DFT results

H_i defect in amorphous Ga-Zn oxide, cation ratio Ga:Zn = 1:1, charge -1, with H bonded to Zn at 1.62 Å, Zn at 1.69 Å, and 2.52 Å from the nearest O by DFT-r2SCAN (remark: a learned potential made the glass; this method's wavenumbers just missed their lab check) => largest harmonic wavenumber of the hydrogen vibrations 1734 cm^-1, Bader charge of H -0.40 e
the gas-phase dissociative ionization e⁻ + SbH2(OEt) → SbH2 + OEt⁺ (rearranged) + 2 e⁻ by PBE0-D3(BJ)//ωB97X-D3(BJ) (remark: not checked against measurements) => thermochemical threshold at 0 K 8.95 eV
gaseous Hf(SiMe3)Cl3, name: trichloro(trimethylsilyl)hafnium by ωB97M-V without VV10//ωB97X-D3(BJ) => electric dipole moment 0.81 D
clean arsenic-terminated silicon (001) surface, 2×1, reaction Bi (adatom) + As (top layer) → Bi (top layer) + As (adatom) (an adatom's exchange into the top layer), 2.36 nm² cell by transition-state theory on HSE06-D3(BJ)//r2SCAN+rVV10 (remark: not checked against measurements; its electronic state is in doubt) => log₁₀ of the first-order rate constant for barrier crossing at 400 °C, in s⁻¹ 0.2, log₁₀ of the first-order rate constant for barrier crossing at 600 °C, in s⁻¹ 3.1, log₁₀ of the first-order rate constant for barrier crossing at 800 °C, in s⁻¹ 5.0, log₁₀ of the first-order rate constant for barrier crossing at 1000 °C, in s⁻¹ 6.3
InCp adsorbed on amorphous InGaZnO4 with 6.9 OH per nm², coverage 0.86 per nm², intact by RPBE-D3//r2SCAN+rVV10 (remark: not checked against measurements; partly dissociated, with a bond stretched by over 18%; one small patch, and a learned potential made the glass; the surface is metastable, as it has a lower form) => adsorption energy (negative if bound) -0.74 eV
amorphous indium gallium zinc oxide with an atomic ratio of In:Ga:Zn = 2:2:1, hydroxyl's O at interstitial H (charge -1; with two electrons trapped on metals) by LAK ΔSCF on r2SCAN geometries (remark: a learned potential made the glass; some sites may ionize in a larger cell; some sites aren't minima in HSE06; some sites include a lasting rearrangement of the glass; most sites are probably less stable than at charge +1) => site-to-site variation (1σ) in the O 1s core-level shift across 32 sites 0.50 eV
pristine RuAl(110), C atom (in C4H4S; bonded to H and 2 C, and to Ru of the surface) of reacted thiophene (rearranged), coverage 1.00 per nm² by RPBE ΔSCF on r2SCAN+rVV10 geometries (remark: not checked against measurements; other products may be lower) => core-level C 1s binding-energy shift (relative to C bonded to H and 2 C in gaseous thiophene, after adding the adsorbate-free surface's work function) -1.41 eV
wurtzite AlN [P63mc], Na on Al's site, charge -2, no free-carrier scattering, 1e20 defects/cm³, averaged over directions by HSE06 (partly with r2SCAN force constants) + T-matrix and Boltzmann transport (remark: the same calculation in r2SCAN missed its lab check on dopants that give free carriers; the defect's scattering is probably a little low) => lattice thermal conductivity at room temperature with defect scattering from force-constant changes only 169 W/m-K
CoCl2(10-14) with one added CoCl2 unit, reaction Co* + TMEDA(g) → Co(TMEDA)* (TMEDA = tetramethylethylenediamine) at the added Co atom (originally bonded to 4 Cl), 1.49 nm² cell by HSE06-D3(BJ)//r2SCAN+rVV10 (remark: not checked against measurements) => energy change on ligand uptake -2.58 eV
the reaction NH3* + I* → NH2* + HI* on Si-terminated NbSi2(10-12) by r2SCAN+rVV10//rev-vdW-DF2 (remark: not checked against measurements) => reaction energy at infinite separation of the adsorbed species 0.99 eV
Pt(111) with 5.6×10¹⁴ cm⁻² Cl adsorbed on the terrace, etch step *PtCl3 + *Cl → PtCl4(g) (the Pt is an adatom, and takes Cl from the terrace), 1.07 nm² cell by r2SCAN+rVV10 (remark: not checked against measurements; its electronic state is in doubt; the open-shell product is less sure) => net reaction energy after product desorption 4.45 eV, desorption energy of the gaseous reaction product 4.32 eV, desorption energy of the gas-phase product from its most stable adsorbed configuration found 4.50 eV
O vacancy in amorphous In–Ga–Zn–O with a cation ratio In:Ga:Zn of 1:1:4, mean over 3 sites with 1 In + 3 Zn around the O site, Fermi level at the conduction band minimum, against ½O2 by DFT-HSE06 (remark: a learned potential made the glass; not checked against measurements; some of its traps are shallow in r2SCAN, and may ionise in a larger cell) => E_f (q = 0) 3.35 eV
gas-phase reaction GaMe2(iBu) → GaMe2 + iBu by r2SCAN-D4//PBE0-D3(BJ) (remark: not checked against measurements) => BDE_298 276.2 kJ mol⁻¹
wet-etch step in which H3PO4 in water breaks the Si-O bond of the SiO2 cluster model Si(OSiH3)(OH)F-OSiH3, 3 further explicit waters, etchant at 1 mol/L, associative path by ωB97M-V/SMD//B3LYP-D4 (remark: this method missed its lab check) => ΔEel(separated reactants → product complex) -36.7 kJ mol⁻¹
C11b Zr2Pd by RPBE => lattice parameter a 3.364 Å, lattice constant c 10.960 Å; vs expt.: a = 3.309, c = 10.892 Å (diffraction)
SiI2 adsorbed on Si-terminated Mo5Si3(110) by detailed balance with unit sticking on rev-vdW-DF2 (remark: this method missed its lab check on binding energies) => log10 of the rate constant for desorption in s⁻¹ at 200 °C -11.7, log10 of the rate constant for desorption in s⁻¹ at 300 °C -6.7, log10 of the rate constant for desorption in s⁻¹ at 400 °C -3.1
the gas-phase dissociative electron attachment e⁻ + GaCl3(thf) → GaCl2(thf)⁻ (as loosely held pieces) + Cl, thf: tetrahydrofuran by PBE0-D3(BJ)//ωB97X-D3(BJ) (remark: not checked against measurements) => thermochemical threshold at 0 K 1.90 eV
Pca2₁ Hf0.5Zr0.5O2 with 25% Ce on the cation sites, stress-free, one quasi-random Hf12Zr12Ce8O64 cell, single domain, axis 1 the long one and 3 along the polarization as counted from fluorite by r2SCAN+rVV10 (remark: not checked against measurements) => stiffness matrix element C11 334 GPa, stiffness matrix element C22 387 GPa, stiffness matrix element C33 382 GPa, stiffness matrix element C23 147 GPa, stiffness matrix element C13 125 GPa, stiffness matrix element C12 146 GPa
amorphous SiO2 with 4.1 OH per nm², carrying the product of O-H* + Mo(NMe2)4 → O-Mo(NMe2)3* + HNMe2, H2 adsorbed, 1.45 nm² cell by optB88-vdW//r2SCAN+rVV10 (remark: not checked against measurements; one patch of a glass that a learned potential made; the adsorbed molecule has a nearly broken bond; the slab has a lower form) => molecular adsorption energy (negative if bound) -0.09 eV
ZrO2:(Gd,F) in the polar Pca2₁ phase, 6.25% cation-site Gd and 3.12% anion-site F, stress-free, one quasi-random Zr30Gd2O62F2 cell, lowest unconstrained path found for polarization reversal in 32 formula units by DFT-PBEsol (remark: not checked against measurements) => ferroelectric switching barrier 34.3 meV per formula unit
cubic CaF2, yttrium at the calcium position by DD-RSH-CAM => Y–F nearest-neighbour bond length for charge +1 2.25 Å, Y displacement from the ideal lattice site, charge state +1 0.00 Å, Y–F nearest-neighbour bond length for charge 0 2.29 Å, Y displacement from the ideal lattice site, charge state 0 0.17 Å, Y–F nearest-neighbour bond length for charge -1 2.27 Å, Y displacement from the ideal lattice site, charge state -1 0.27 Å
amorphous In-Ga-Zn oxide (In:Ga:Zn = 1:1:2), O atom (neighbours Ga at 1.82 Å (which has 3 O), Zn at 1.87 Å (4 O), Zn at 1.95 Å (4 O); 3.23 Å from the defect) at an O vacancy holding one H (charge 0; as H on metal; the missing O was bonded to 1 Ga and 3 Zn; nearest metals Zn at 1.8 Å, Ga at 1.8 Å, Zn at 2.9 Å, Zn at 3.4 Å and Zn at 3.4 Å) by DFT-r2SCAN (remark: not checked against measurements; a learned potential made the glass; this form is never the stable one in HSE06) => isotropic ¹⁷O hyperfine constant a_iso -46.6 MHz, ¹⁷O hyperfine principal value (smallest in magnitude) -28.0 MHz, intermediate-magnitude principal component of the oxygen-17 hyperfine interaction -28.8 MHz, principal ¹⁷O HFCC (largest in magnitude) -83.1 MHz
the gas-phase dissociative electron attachment e⁻ + AgCl(N2) → AgCl⁻ + N2 by PBE0-D3(BJ)//ωB97X-D3(BJ) (remark: not checked against measurements) => thermochemical threshold at 0 K -1.01 eV
gas-phase reaction Pd(dmp)2 → Pd(dmp) + dmp, dmp: 3-dimethylaminopropyl by ωB97M(2)//PBE0-D3(BJ) (remark: not checked against measurements) => BDE_298 364.4 kJ mol⁻¹
non-crystalline In-Zn oxide of metal composition In:Zn = 2:1, In atom (bonded to 6 O; 3.34 Å from the defect) at an O vacancy (charge 0; the missing O was bonded to 3 In and 1 Zn; nearest metals In at 1.7 Å, Zn at 1.8 Å, In at 2.2 Å, In at 3.0 Å and In at 3.3 Å) by HSE06 on r2SCAN geometries (remark: such values missed their lab check, which had only other elements; a learned potential made the glass; it may ionize in a larger cell) => C_Q(¹¹⁵In) 88 MHz
splitting of the silicon model compound SiF3-SiH3 at the Si-Si bond by the HF2⁻ anion in water, 3 further explicit waters, etchant at 1 mol/L, associative path by PBE0-D3(BJ)/SMD//B3LYP-D4 (remark: this method missed its lab check) => Gibbs free energy of the reactant complex relative to the separated reactants at 25 °C 25.0 kJ mol⁻¹, ΔG for forming the first intermediate, an adduct, from the separate reactants at 25 °C -9.5 kJ mol⁻¹, Gibbs energy change from the separated reactants to transition state 2 (formation of the Si–F bond accompanied by hydrogen transfer) at 25 °C 13.9 kJ mol⁻¹, Gibbs free energy of the second intermediate (adduct) relative to the separated reactants at 25 °C 2.9 kJ mol⁻¹, Gibbs energy of the third transition state relative to the separated reactants (Si-Si breaks and H transfer, 25 °C) 53.8 kJ/mol, ΔGPC relative to isolated reactants (T = 25 °C) -127.0 kJ mol⁻¹
gas-phase reaction Al(C2H5)2Cl → Al(C2H5)(CH2)Cl + CH3 by r2SCAN+rVV10//PBE0-D3(BJ) (remark: not checked against measurements) => enthalpy change for the reaction at 298 K 313.7 kJ mol⁻¹
amorphous Ga-Zn oxide (Ga:Zn = 5:1), O atom (bonded to 2 Ga and 1 Zn; 3.09 Å from the defect) at an O vacancy holding one H (charge +1; as H on metal; the missing O was bonded to 3 Ga; nearest metals Ga at 1.8 Å, Ga at 2.0 Å, Ga at 2.0 Å, Zn at 3.2 Å and Ga at 3.4 Å) by HSE06 on r2SCAN geometries (remark: such values missed their lab check; a learned potential made the glass; includes a lasting rearrangement of the glass) => ¹⁷O C_Q 5.29 MHz
MgF2(110), reaction Mg* + 2 F* → Mg vacancy + MgF2(g) at a top Mg atom (originally bonded to 5 F), 1.58 nm² cell by r2SCAN+rVV10 (remark: not checked against measurements) => E_des of the etch product 6.21 eV
chlorine-covered silicon (001) 2×1 surface, reaction GeH4(g) + Cl* → GeH3* + HCl(g) (exchange with a surface group; the two bonds swap partners) at a surface Si atom, 2.36 nm² cell by r2SCAN+rVV10 (remark: not checked against measurements; includes a rearrangement after desorption) => energy cost of desorbing the gaseous product from the surface -0.12 eV
the gas-phase dissociation CF3CH=CF2⁺ → CF3CCF2⁺ (rearranged) + H, parent molecule: 1,1,3,3,3-pentafluoropropene by ωB97M-V//ωB97X-D3(BJ) (remark: not checked against measurements) => energy change on dissociation at 0 K 2.13 eV
neutral Re atom interacting with a neutral Bi atom in vacuum, lowest electronic state found, spin-unrestricted by scalar-relativistic r2SCAN => 2M_S at R = 1.1 Å 0.00, 2M_S at R = 1.2 Å 0.00, 2M_S at R = 1.3 Å 0.00, 2M_S at R = 1.4 Å 0.00, 2M_S at R = 1.5 Å 2, 2M_S at R = 1.6 Å 2